Calculated properties

* CaZn$_{2}$Cu$_{3}$ [Cmmm, #65], uniaxially strained by +3% along [100]: DFT (PBEsol) (remark: doubtful) strain energy per atom 3.439 meV per atom
* CoCu [P6$_{3}$/mmc, #194]: DFT (PBE) electronic density of states near the Fermi level (within about 0.2 eV) 1.004 states/eV per atom, ⟨v$_{F}$⟩ 3.180 10⁵ m/s, near-E$_{F}$ spin polarization -66.54 %, largest local magnetic moment (spin contribution) 1.586 μB, Drude ħω_p (rms average over x, y and z) 6.411 eV, intraband plasma energy for polarisation parallel to the basal plane 6.740 eV
* GaAlSb$_{2}$ [R3m, #160]: PET-OMAD-S (machine-learned potential) atomic volume 28.8 A^3/atom
* In$_{2}$AlPSb$_{2}$ [Cm, #8], under biaxial strain of -0.8% in the (001) plane: DFT (PBE) distance from phosphorus to the furthest atom in its first coordination sphere 2.649 Å, out-of-plane strain ε$_{⊥}$ for the (001) orientation 0.716 %
* BaAlBO$_{3}$F$_{2}$ [P$\bar{6}$2c, #190], uniaxially strained by -0.75% along [0001]: WC theoretical energy band gap 6.40 eV; vs experiment: unstrained BaAlBO3F2 (P-62c): optical gap = 7.52 eV (UV absorption edge)
* KScSTe [R3m, #160]: DFT (PBE) elastic constant C$_{13}$ 20.54 GPa, elastic constant C$_{33}$ 69.89 GPa, elastic constant C$_{44}$ 22.98 GPa
* Cu2InGaO4 [Pmma], +3% uniaxial strain along [001]: DFT (PBE) lattice parameter a 11.56 Å, b-axis lattice constant 3.157 Å, c lattice constant 5.722 Å, theoretical density 5.973 g/cm^3, mean NN distance 1.925 Å, shortest Cu–X distance (X in the first shell) 1.860 Å
* KAsO3 [Fd-3m]: DFT (PBE) atomic volume 12.8 A^3/atom; vs experiment: KAsO3 (P21/c): volume = 17.18 Å³/atom (100 K, diffraction)
* TiAl [R-3m]: DFT-LDA atomic volume 15.8 A^3/atom
* PbZrN$_{2}$ [P3m1, #156]: PBE+D3(BJ) (remark: doubtful: the cell is unstable against strain in DFT) elastic constant C$_{11}$ 152.1 GPa, elastic constant C$_{12}$ 74.36 GPa, elastic constant C$_{13}$ 12.45 GPa, elastic constant C$_{33}$ 39.62 GPa, elastic constant C$_{44}$ -12.52 GPa
* MnFe$_{2}$Pt$_{4}$Ni$_{5}$ [P4mm, #99]: DFT (PBEsol) lattice parameter a 3.755 Å, c lattice constant 10.60 Å, theoretical density 13.78 g/cm^3, mean NN distance 2.538 Å, shortest Pt–X distance (X in the first shell) 2.614 Å, distance from platinum to the furthest atom in its first coordination sphere 2.661 Å
* W$_{4}$Mo$_{3}$ [Fmm2, #42], uniaxially strained by +1% along [010]: EAM (force field) atomic volume 15.9 A^3/atom